Simulation summary

According to PBE+D3(BJ), Ge3C [P3m1, No. 156] (remark: doubtful: it includes the strain energy of another functional's geometry) has a formation energy per atom of 0.6 eV/atom.

At the LDA level, Sb2SeTe2 [Pm] (remark: doubtful: it includes the strain energy of another functional's geometry) shows a formation energy per atom of -0.2 eV/atom.

According to PBEsol, tetragonal PbCsI3 (remark: doubtful: it includes the strain energy of another functional's geometry) has a formation energy per atom of -1.2 eV/atom. Experiment gives PbCsI3 (Pnma) a formation enthalpy of -538.9 kJ/mol, or -1.117 eV/atom (solution calorimetry in DMSO).

According to LDA, NaAsF6 [Fm-3m, No. 225] (remark: doubtful: it includes the strain energy of another functional's geometry) has a formation energy per atom of -2.5 eV/atom.

At the optB86b-vdW level, PbF2 [P4_12_12, No. 92] (remark: doubtful: it includes the strain energy of another functional's geometry) shows a formation energy per atom of -2.4 eV/atom. In the lab, PbF2 (phase not stated) shows a formation enthalpy of -664 kJ/mol (298 K).

At the r²SCAN level, Al4GaN5 [R3m, No. 160] (remark: doubtful: it includes the strain energy of another functional's geometry) shows a formation energy per atom of -1.5 eV/atom.

At the r²SCAN level, Cu4In3Sn [Pmm2] (remark: doubtful: it includes the strain energy of another functional's geometry) shows a formation energy per atom of 0.0 eV/atom.

At the PBE+D3(BJ) level, TaZrHf2Se8 [C2/m, No. 12] shows a formation energy per atom of -1.2 eV/atom.

At the SevenNet-l3i5+D3(BJ) (machine-learned potential) level, ZrCeO2S2 [R3m, No. 160] shows a formation energy per atom of -2.5 eV/atom.

At the PET-OMat-S (machine-learned potential) level, Ti3CrCN3 [Cm] shows a formation energy per atom of -1.2 eV/atom.

At the PET-OMAD-S (machine-learned potential) level, AlGaNAs [P3m1, No. 156] shows a formation energy per atom of -0.3 eV/atom.

At the r²SCAN level, Ti2SnSr3O9 [Cmmm, No. 65] (remark: doubtful: it includes the strain energy of another functional's geometry) shows a formation energy per atom of -3.2 eV/atom.

According to LDA, Ca2HfSnO6 [P21/c] has a formation energy per atom of -3.3 eV/atom.

According to SevenNet-0+D3(BJ) (machine-learned potential), HfSiO4 [I4_1/amd, No. 141] has a formation energy per atom of -3.3 eV/atom. Measurements on it find a formation enthalpy of -2050.6 kJ/mol (hafnon (zircon structure), 298 K, drop solution calorimetry).

At the PBEsol level, Na2S3 [Cmc2_1, No. 36] shows a formation energy per atom of -0.7 eV/atom. In the lab, Na2S3 (phase not stated) shows a formation enthalpy of -103.4 kcal/mol (298 K).

According to PET-MAD-S 1.6 (machine-learned potential), Ga3AlIn2Sc2N8 [C2/m, No. 12] has a formation energy per atom of -0.7 eV/atom.

At the PBEsol level, monoclinic CoSb2 [P21/c] shows a formation energy per atom of -0.2 eV/atom. As measured, it has a formation enthalpy of -54 kJ/mol (298 K).

According to LDA, In2GaScO6 [R3, No. 146] has a formation energy per atom of -2.4 eV/atom.

According to PBE, Bi2ZnBa2 [Ibam, No. 72] has a formation energy per atom of -0.8 eV/atom.

According to MACE-MPA-0 (machine-learned potential), Sn2NiFe [P6/mmm, No. 191] has a formation energy per atom of -0.1 eV/atom.

At the MACE-MPA-0 (machine-learned potential) level, Pb2SeSO6 [Pm, No. 6] shows a formation energy per atom of -1.3 eV/atom.

At the LDA level, Ag5Mg3 [C222, No. 21] shows a formation energy per atom of -0.2 eV/atom.

At the PBEsol level, BaZrAl4Ge4 [P2/m] (remark: doubtful: it includes the strain energy of another functional's geometry) shows a formation energy per atom of -0.3 eV/atom.

At the PBEsol level, kesterite-type SnZnCu2S4 shows a formation energy per atom of -0.5 eV/atom. Experimentally, it has a formation enthalpy of -467.6 kJ/mol.

At the PBE+D3(BJ) level, a sheet of 3R-NbSe2 [R3m] (1 layer) shows a formation energy per atom of -0.7 eV/atom.

At the PBEsol level, GaPt [P2_13, No. 198] shows a formation energy per atom of -0.7 eV/atom. Experiment gives it a formation enthalpy of -114.6 kJ/mol (298 K, direct synthesis calorimetry).

According to PET-OMat-S (machine-learned potential), In3Ga5Al2As10 [Pm] has a formation energy per atom of -0.3 eV/atom.

According to PET-MAD-S 1.6 (machine-learned potential), VTa2B6 [R-3m, No. 166] has a formation energy per atom of -0.7 eV/atom.

According to LAK, Al2AsSb [R3m, No. 160] (remark: doubtful: it includes the strain energy of another functional's geometry) has a formation energy per atom of -0.4 eV/atom.

At the PBEsol level, HfSiN2O [Cm, No. 8] (remark: doubtful: it includes the strain energy of another functional's geometry) shows a formation energy per atom of -1.9 eV/atom.

According to MACE-MPA-0 (machine-learned potential), AgSbO3 [P4/mbm, No. 127] has a formation energy per atom of -1.0 eV/atom.

At the r²SCAN level, Na2HgSI [P4/mmm] shows a formation energy per atom of -1.0 eV/atom.